Calculated properties

LaS (space group Fm-3m), on the lattice of LaSe | DFT (PBEsol) | calculated band gap Eg: 0.0 eV; vs lab value: unstrained LaS (Fm-3m): band gap = 0 eV (a metal, no gap)
ClLi (space group Fm-3m), at 3 GPa | GW (G0W0@LDA) | calculated band gap Eg: 9.4 eV; vs lab value: ClLi (rock salt, Fm-3m) at ambient pressure: band gap = 9.4 eV (mostly low-temperature values)
ordered Sn₀.₅Si₀.₅O₂ (space group I4₁md), +1.2% biaxial strain in the (001) plane | DFT (r2SCAN) | calculated band gap Eg: 3.2 eV
Si3As4 (space group P-43m) | hybrid DFT (HSE06) | calculated band gap Eg: 0.8 eV
BrHgP (space group Cm) | PBEsol+D3(BJ) | calculated band gap Eg: 0.0 eV
HfVRe (space group Imma) | DFT (PBEsol) | calculated band gap Eg: 0.0 eV
InS (space group Fm-3m) | PBE+D3(BJ) | calculated band gap Eg: 0.0 eV; vs lab value: InS (orthorhombic, Pnnm): band gap = 2.11 eV (single crystal, 10 K, optical absorption)
As₃Ga₅InP₃ (space group Cm), -2.25% biaxial strain in the (001) plane | GW (G0W0@PBE) | calculated band gap Eg: 1.4 eV
AlInO₃ (space group Imma), at 9 GPa | SCAN | calculated band gap Eg: 2.9 eV
Ba₂NbO₆Ru (space group P4/mmm), +1% uniaxial strain along [110] | HSE03 | calculated band gap Eg: 0.0 eV
ZnSiO3 (space group Ibam) | revPBE | calculated band gap Eg: 3.5 eV
ordered Mg₀.₂₅Zn₀.₇₅O (space group P3m1), -3% uniaxial strain along [0001] | PBE0@PBE | calculated band gap Eg: 3.8 eV; vs lab value: Mg0.25Zn0.75O (alloy, P63mc): band gap = 3.83 eV (film, optical absorption)